First-principles data

With LDA, we obtain for AgPS (Pnma, No. 62) (remark: doubtful: it includes the strain energy of another functional's geometry) a formation energy of -0.1 eV/atom.
Calculations on HfZrSe4I4 (P1, No. 1) with LDA (remark: doubtful: it includes the strain energy of another functional's geometry) yield a formation energy of -1.1 eV/atom.
With PET-OMAD-S (machine-learned potential), we obtain for YRhGa (Pnma, No. 62) a formation energy of -0.9 eV/atom.
Calculations on In3Bi3S8 (R-3m, No. 166) with r2SCAN yield a formation energy of -0.5 eV/atom.
Calculations on SrCaMg2Hg4Al4 (C2/m, No. 12) with PBEsol yield a formation energy of -0.3 eV/atom.
Calculations on Fe5Co7 (P3m1) with HSE06 (remark: doubtful) yield a formation energy of 0.0 eV/atom.
With HSE06, we obtain for Cu3AgTiTe4 (I222, No. 23) a formation energy of -0.4 eV/atom.
With MS2, we obtain for BeP2 (P41212) (remark: doubtful: it includes the strain energy of another functional's geometry) a formation energy of -0.4 eV/atom.
Calculations on ScBi2Se2S2Cl (Cm, No. 8) with r2SCAN (remark: doubtful: it includes the strain energy of another functional's geometry) yield a formation energy of -1.1 eV/atom.
Calculations on SnGeSi5C (I-4, No. 82) with PET-MAD-S 1.6 (machine-learned potential) yield a formation energy of 0.2 eV/atom.
Calculations on CaPd4Sn2 (I4/mcm, No. 140) with PBEsol yield a formation energy of -0.7 eV/atom.
Calculations on SrPb2B3P3O15 (C2, No. 5) with r2SCAN yield a formation energy of -2.5 eV/atom.
Calculations on Mg2ScTiRh2Pt2 (P-42m) with HSE06 yield a formation energy of -1.0 eV/atom.
With PBEsol, we obtain for BaSrTe2 (R3m, No. 160) a formation energy of -1.7 eV/atom.
Calculations on La4In3 (R-3, No. 148) with PBEsol yield a formation energy of -0.5 eV/atom.
With r2SCAN, we obtain for Si2GeSn (Ama2, No. 40) a formation energy of 0.2 eV/atom.
With r²SCAN+SOC, we obtain for SrPt2In2 (P2_1/m, No. 11) (remark: doubtful: it includes the strain energy of another functional's geometry) a formation energy of -0.8 eV/atom.
Calculations on a two-dimensional structure of Bi2Sb2S3Te3 (Pm, No. 6) (1-layer) with HSE06+D3(BJ) (remark: doubtful: it includes the strain energy of another functional's geometry) yield a formation energy of -0.2 eV/atom.
Calculations on KTlTe2 (I4/mcm, No. 140) with vdW-DF3-opt1 yield a formation energy of -0.6 eV/atom.
With HSE06, we obtain for Ba2SrFe3O9 (P-3m1) a formation energy of -2.0 eV/atom.
Calculations on a two-dimensional structure of Ca2CdI6 (C2/m, No. 12) (1-layer) with r²SCAN+D3(BJ)-ATM yield a formation energy of -1.7 eV/atom.
With mBEEF, we obtain for YNi2Cu4 (I4/mmm, No. 139) (remark: doubtful: it includes the strain energy of another functional's geometry) a formation energy of -0.2 eV/atom.
Calculations on CdAs2 (Pna21) with AM05 (remark: doubtful: it includes the strain energy of another functional's geometry) yield a formation energy of 0.0 eV/atom. In the lab, CdAs2 (I4122) shows a formation enthalpy of -23.4 kJ/mol (emf of a molten-salt cell).
With HSE06, we obtain for Ca4SiGeO8 (Cmmm, No. 65) a formation energy of -2.8 eV/atom.